BEEF-vdW, with its ensemble's spread predicts that Hg2SO4 in P2/c, no. 13 has an E_f of -0.88 eV atom⁻¹. In experiments on it, the formation enthalpy is -740 kJ/mol (298.15 K, CODATA evaluation of measurements).
vdW-DF-cx gives SnCoCu2S4 in I-42m, no. 121 a cell volume per atom of 18.9 Å^3/atom. In experiments on it, the volume is 19.63 Å³/atom (diffraction).
r2SCAN+D4 predicts that Ag2CrO4 in Pnma has a cell volume per atom of 13.5 Å^3/atom. Measurements on it find a volume of 13.99 Å³/atom (diffraction).
LAK predicts that nichromite (Cr2NiO4) has a cell volume per atom of 10.6 Å^3/atom. As measured, it has a volume of 10.24 Å³/atom (302 K, diffraction).
B3LYP predicts that UO2 in Fm-3m, no. 225 (structure from r2SCAN with a Hubbard U correction) has a theoretical VBM–CBM gap of 2.62 eV. In the lab, UO2 (Fm-3m) shows a band gap of 1.87 eV (approximate value).
vdW-DF3-opt2 predicts that Co3YB2 in P6/mmm, no. 191 has an E_f of -0.53 eV atom⁻¹.
r2SCAN0 gives ZnBaF4 in Cmc21, no. 36 (remark: of the electrons alone, at long wavelengths) an index of refraction (n) of 1.51 and a birefringence of 0.0272. In the lab, it shows a refractive index of 1.517 (at 530 nm, along c).
HSEsol predicts that rutile-type FeF2 has an elastic constant C33 of 187 GPa, an elastic constant C44 of 36.3 GPa and an elastic constant C66 of 85.2 GPa. Experimentally, FeF2 (P42/mnm) has a C33 of 184 GPa (1.5 K).
MACE-MPA-0 (a learned potential that was trained on PBE), at its own relaxed structure and not DFT's predicts that PdGd in Cmcm, no. 63 has a cell volume per atom of 23.5 Å^3/atom. Experiment gives PdGd (Cmcm) a volume of 22.41 Å³/atom (diffraction).
revPBE predicts that HoN in Fm-3m, no. 225 has a cell volume per atom of 14.7 Å^3/atom. When it is measured, the volume is 14.47 Å³/atom (diffraction).
MS2 gives rhombohedral GaF3 a cell volume per atom of 11.7 Å^3/atom. In the lab, it shows a volume of 11.77 Å³/atom (293 K, diffraction).
HSE06 predicts that Cu3Au-type Rh3Hf has a magnetization M of 0.00 Bohr magnetons per atom.